In the lab, InS (orthorhombic, Pnnm) shows a = 4.451, b = 10.65, c = 3.946 Å (single crystal, 275 K, single-crystal X-ray diffraction, on the paper's own axes). In the lab, unstrained InS (orthorhombic, Pnnm) shows a density of 5.2 g/cm³ (298 K).
Q: What does r²SCAN give for InS (indium monosulfide) (Pnnm) ((100) plane strained biaxially by +1%)?
A: The lattice constant a is 4.608 Å, the lattice constant b is 10.76 Å, the lattice constant c is 4.003 Å, the density is 4.914 g/cm³, the mean distance to the nearest neighbour is 2.529 Å and the shortest distance from S to its first shell of neighbours is 2.529 Å.

Task: estimate the r²SCAN result for HfSi₂GeO₈ (Cmm2).
Answer: lattice constant a 6.114 Å, lattice constant b 6.326 Å, lattice constant c 5.783 Å, density 6.463 g/cm³, mean distance to the nearest neighbour 1.816 Å and shortest distance from Si to its first shell of neighbours 1.760 Å

Q: What does r²SCAN give for Pt₄Pd₃Si (I4/mmm)?
A: The lattice constant a is 3.947 Å, the lattice constant c is 15.11 Å, the density is 15.91 g/cm³, the mean distance to the nearest neighbour is 2.689 Å, the shortest distance from Pt to its first shell of neighbours is 2.657 Å and the longest distance from Pt to its first shell of neighbours is 2.831 Å.

Task: estimate the r²SCAN+rVV10 result for HgSnSe (Cmme) ((001) plane strained biaxially by +1%).
Answer: lattice constant a 5.970 Å, lattice constant b 6.067 Å, lattice constant c 8.930 Å, density 8.179 g/cm³, mean distance to the nearest neighbour 2.833 Å and shortest distance from Hg to its first shell of neighbours 2.985 Å

In experiments on Cu3VTe4 (P-43m), a = 5.859 Å (powder).
Q: What does r²SCAN give for sulvanite-type Cu3VTe4 (P-43m)?
A: The lattice constant a is 5.907 Å, the density is 6.059 g/cm³, the mean distance to the nearest neighbour is 2.559 Å and the mean distance from Cu to its 4 nearest neighbours is 2.559 Å.

Q: What does r²SCAN give for SrMo₂Si₂C (P4/mmm)?
A: The lattice constant a is 4.214 Å, the lattice constant c is 5.591 Å, the density is 5.817 g/cm³ and the mean distance to the nearest neighbour is 2.361 Å.

Task: estimate the r²SCAN result for LiTlGeF₆ (P312).
Answer: lattice constant a 5.125 Å, lattice constant c 6.082 Å, density 4.776 g/cm³ and mean distance to the nearest neighbour 1.940 Å

Q: What does r²SCAN give for Au₂Ge₂BiSb (Pm) (-0.5% uniaxial strain parallel to [001])?
A: The lattice constant a is 5.027 Å, the density is 10.60 g/cm³, the mean distance to the nearest neighbour is 2.694 Å, the shortest distance from Ge to its first shell of neighbours is 2.601 Å and the longest distance from Ge to its first shell of neighbours is 2.659 Å.

Q: What does r²SCAN give for V₅Pt (Cmmm)?
A: The lattice constant a is 4.327 Å, the lattice constant b is 12.32 Å, the lattice constant c is 3.027 Å, the density is 9.254 g/cm³ and the mean distance to the nearest neighbour is 2.521 Å.

Measurements on LuRu (Pm-3m) find a = 3.329 Å (diffraction).
Task: estimate the GGA-PBEsol result for LuRu (Pm3̄m).
Answer: lattice constant a 3.289 Å, density 12.89 g/cm³, mean distance to the nearest neighbour 2.848 Å and mean distance from Lu to its 8 nearest neighbours 2.848 Å

As measured, GeO2 (P41212) has a = 4.99, c = 7.06 Å (α-cristobalite type). As measured, GeO2 (phase not stated) has a density of 4.25 g/cm³.
Task: estimate the r²SCAN result for cristobalite-type germanium dioxide (P4₁2₁2).
Answer: lattice constant a 4.983 Å, lattice constant c 7.114 Å and density 3.935 g/cm³

Task: estimate the r²SCAN result for ScSbO₄ (Cmmm) (+1.6% uniaxial strain parallel to [010]).
Answer: lattice constant a 6.617 Å, lattice constant b 6.997 Å, lattice constant c 3.126 Å, density 5.295 g/cm³, mean distance to the nearest neighbour 1.998 Å and shortest distance from Sb to its first shell of neighbours 1.951 Å

Q: What does r²SCAN give for CsRbLi₂I₄ (Imm2) ((100) plane strained biaxially by +1%)?
A: The lattice constant a is 4.679 Å, the lattice constant b is 8.365 Å, the lattice constant c is 17.25 Å, the density is 3.639 g/cm³, the mean distance to the nearest neighbour is 3.030 Å and the shortest distance from Cs to its first shell of neighbours is 3.820 Å.

Q: What does r²SCAN+rVV10 give for AlB₂N₃ (Cm) (under 12 GPa pressure)?
A: The lattice constant a is 5.527 Å, the lattice constant b is 2.603 Å, the lattice constant c is 6.819 Å, the density is 3.105 g/cm³, the mean distance to the nearest neighbour is 1.519 Å and the shortest distance from B to its first shell of neighbours is 1.459 Å.

Q: What does r²SCAN give for InBiO2 (P63/mmc)?
A: The lattice constant a is 3.352 Å, the lattice constant c is 13.81 Å, the density is 8.789 g/cm³ and the mean distance to the nearest neighbour is 2.255 Å.

Q: What does r²SCAN give for V₂RhC (R3m)?
A: The lattice constant a is 2.854 Å, the lattice constant c is 19.33 Å, the density is 7.918 g/cm³ and the mean distance to the nearest neighbour is 2.159 Å.